formula & symmetry & system & functional & remark & result & experiment \\
\hline
MnCoPd$_3$Ni$_3$ intermetallic & P$\bar{4}$m2 & (001) in-plane biaxial strain of -3% & DFT-PBE & - & magnetic moment 1.08 μB per atom & - \\
calcium cobalt oxide CaCo$_2$O$_4$ & Cmcm & - & DFT (LDA) & doubtful: it includes the strain energy of another functional's geometry & energy relative to the Pnma structure 128.0 meV/atom & - \\
SbPbPCl & - & sheet & DFT-PBE & - & mean distance to the nearest neighbour 2.718 Å; height between the outermost atoms 6.065 Å; lattice constant a 3.809 Å; mean distance from the Sb site to its 6 nearest neighbours 2.791 Å & - \\
VMoSTe3 & P3m1 & - & DFT (LDA) & - & magnetic moment 0.14 μB per atom & - \\
GeSi$_6$C & Pm & (010) in-plane biaxial strain of +2% & PET-OMat-S (machine-learned potential) & - & volume 18.4 Å³ per atom & - \\
indium aluminum arsenide InAl$_2$As$_3$ & P3m1 & - & DFT (LDA) & - & calculated band gap 0.66 eV & - \\
Si$_3$C$_5$ & P$\bar{4}$3m & - & PBE+D3 & - & lowest optical phonon at the zone centre (negative if imaginary) 386.5 cm⁻¹ & - \\
ordered SnS$_{0.5}$Te$_{0.25}$Se$_{0.25}$ & Pm & - & DFT (LDA) & - & electron effective mass 0.35 electron masses & - \\
ordered PbHgS$_{1.5}$Se$_{0.5}$ & P3m1 & pressurized to 3 GPa & DFT-PBEsol & - & lattice constant a 4.148 Å; lattice constant c 15.34 Å; density 7.196 g/cm³; mean distance to the nearest neighbour 2.614 Å; shortest distance from Se to its first shell of neighbours 2.594 Å; longest distance from Se to its first shell of neighbours 2.594 Å & - \\
strontium gallium arsenide SrGa$_2$As$_2$ & P2$_1$/c & - & DFT-PBEsol & - & shortest distance from Sr to its first shell of neighbours 3.132 Å; longest distance from Sr to its first shell of neighbours 3.934 Å & - \\
hafnium titanium selenide Hf$_2$TiSe$_6$ & P$\bar{3}$m1 & (11$\bar{2}$0) in-plane biaxial strain of +2.4% & PBE+D3(BJ) & - & energy relative to the unstrained cell 6.260 meV/atom; mean in-plane stress, positive in tension 1.834 GPa & - \\
lanthanum scandium gallium oxide LaScGa$_2$O$_6$ & I$\bar{4}$2m & - & r2SCAN+rVV10 & - & formation energy -2.89 eV per atom & - \\
fluorite CdF$_2$ & - & - & DFT-PBEsol & - & volume 13.1 Å³ per atom & volume = 13.03 Å³/atom (diffraction) \\
zinc-blende GeC & F-43m & - & DFT-PBE & doubtful: it includes the strain energy of another functional's geometry & energy relative to the P63/mmc structure -434.7 meV/atom & - \\
zirconium tungsten nitride ZrWN$_2$ & P$\bar{6}$m2 & - & revTPSS & - & density of states within about 0.2 eV of the Fermi level 0.208 states/eV per atom; mean Fermi velocity 2.852 10⁵ m/s & - \\
L12 MnPt$_3$ & Pm$\bar{3}$m & - & MS2 & - & magnetic moment 1.10 μB per atom & saturation moment per atom = 1.03 μB (Cu3Au type, 77 K) \\